First-principles data

Cr₂Al in P3̄m1, magnetic ordering: UUD; PBEsol; largest single-site spin moment (m_max) 0.000 μB; E − E(FM start) 0.000 meV per Cr atom; DOS near EF (about ±0.4 eV) 0.637 states/eV per atom; vs expt.: Cr2Al (tetragonal MoSi2 type, I4/mmm): ordered moment = 1.06 μB (for Cr, 298 K, powder neutron diffraction)
HfTiBr₆ in P3̄1m, +4.5% (112̄0) biaxial strain, out-of-plane dimension fixed; rev-vdW-DF2 (remark: doubtful: the k-mesh, or the interpolation on it, may be too coarse); largest single-site spin moment (m_max) 0.557 μB